First-principles data

RPBE predicts that HfSiS in P4/nmm (remark: doubtful: it includes the strain energy of another functional's geometry) has a heat of formation of -1.04 eV/atom.
In experiments on Bi2O2Se (I4/mmm), the volume is 18.49 Å³/atom (diffraction). DFT (PBEsol) predicts that Bi2O2Se in I4/mmm has a volume of 18.2 Å³/atom.
DFT-LDA predicts that Al3IrCo2 in P-3m1 (remark: doubtful: it includes the strain energy of another functional's geometry) has a heat of formation of -0.74 eV/atom.
r2SCAN meta-GGA predicts that a neutral H interstitial in rutile GeO2 in P42/mnm (24-atom cell) has a greatest distance moved by any host atom of 0.233 Å.
Experiment gives Si0.5Ge0.5 (alloy, amorphous) an optical gap of 1.43 eV (film, hydrogenated a-Si,Ge:H, about 50 at.% Ge, magnetron sputtered, Tauc plot). DFT (PBEsol) predicts that SiGe in P6_3mc has a theoretical maximum bandgap in the neighbourhood of the Fermi energy of 0.260 eV and a theoretical energy gap between occupied and unoccupied states of 0.260 eV.
PET-OMat-S (machine-learned potential) gives a neutral C monovacancy in ZrHfCO in R3m (28-atom host supercell, chemical potentials taken from the elemental phases) a defect formation enthalpy ΔH_f of 2.96 eV.
DFT (PBE) gives the (11-20) face of beta-CuCl (slab thickness = 3.8 Å) an IP of 4.83 eV.
DFT-LDA gives Pd2Pt2SiGe3 in Pm a theoretical bandgap energy of 0.00 eV.
optB86b-vdW predicts that Pt5S2Se8 in P-3m1 (remark: doubtful: it includes the strain energy of another functional's geometry) has a heat of formation of -0.39 eV/atom.
MACE-MPA-0 (machine-learned potential) predicts that HfSnSi2O8 in P-1 has a S-wave velocity of the polycrystalline material of 4.372 km s⁻¹ and an elastic Debye temperature θ_D of 669.2 K.
MACE-MPA-0 (machine-learned potential) gives Al4ZnNi in I422 a Hill-averaged shear modulus G_H of 41.68 GPa, a modulus of elasticity (Hill average) of 110.8 GPa, a stiffness matrix element C11 of 164.1 GPa, a stiffness matrix element C12 of 91.05 GPa, a stiffness matrix element C13 of 66.25 GPa and a stiffness matrix element C33 of 194.3 GPa.
DFT (PBEsol) predicts that A15 Mo3Pt in Pm-3n has a D(E) averaged from about 0.4 eV below to about 0.4 eV above E_F of 0.962 states/eV per atom.
r2SCAN meta-GGA predicts that antiperovskite Sr3PbO in Pm-3m has a Γ-point frequency of the computational cell's topmost phonon branch of 240.7 cm^-1.
DFT (PBEsol) predicts that the (11-20) face of MoTiN in P3m1 (slab thickness = 7.5 Å) has a work function of 3.54 eV.
DFT (PBE) predicts that the (010) surface of Al2PAs in Cm (11.9 Å film) has a conduction band minimum below the vacuum level of 4.37 eV.
DFT (PBE) gives Ru incorporated on the Fe sublattice in Ni2Fe in I4/mmm (on 1 of 9 sublattice sites) a D(E) averaged from about 0.4 eV below to about 0.4 eV above E_F of 1.070 states/eV per atom, a spin polarisation of the electronic states near the Fermi level of -39.14 %, a total spin moment m_s of the cell of 32.66 Bohr magnetons and a largest single-site spin moment (m_max) of 2.718 Bohr magnetons.